[HSE06] NdBi2O4Cl (space group P4/mmm) (remark: 4f moments left out): net magnetization = 0.00 μB per atom
[r²SCAN] M'-type gadolinium orthotantalate: net magnetization = 0.00 μB per atom [experiment: GdTaO4 (C2/c): saturation moment per atom = 1.147 μB (powder, saturating magnetisation at 2 K and 9 T)]